Simulation summary

[HSE06 hybrid DFT] Cd2Mg2STe2Se (Amm2, no. 38): mean atomic volume = 30 A^3/atom
[r²SCAN+D3(BJ)+SOC] AlB2-type niobium diboride: mean atomic volume = 9 A^3/atom
[CAM-B3LYP] PbSn3Se4 (Cmmm, no. 65): mean atomic volume = 29 A^3/atom
[DFT-LDA] wolframite-type magnesium tungstate: mean atomic volume = 11 A^3/atom; vs measured: volume = 11.00 Å³/atom (diffraction)
[SG4] Ti3Ni3InGa2 (Amm2, no. 38): mean atomic volume = 14 A^3/atom
[r²SCAN-L] hexagonal gallium nitride: mean atomic volume = 12 A^3/atom; vs measured: volume = 11.52 Å³/atom (diffraction)
[HSE06 hybrid DFT] LuAl2N3 (Imm2): mean atomic volume = 12 A^3/atom
[r2SCAN meta-GGA] ScCuSTe (C2/m): mean atomic volume = 22 A^3/atom
[r2SCAN meta-GGA] Mn4Fe2GeSi (P-4m2), at 8 GPa (remark: doubtful): mean atomic volume = 11 A^3/atom
[HSE06+D3(BJ)] HfSnS2Te2 (P3m1): mean atomic volume = 25 A^3/atom
[r2SCAN meta-GGA] Rb4GaI5 (I4): mean atomic volume = 48 A^3/atom
[r2SCAN meta-GGA] LaCoAs (I41md, no. 109): mean atomic volume = 21 A^3/atom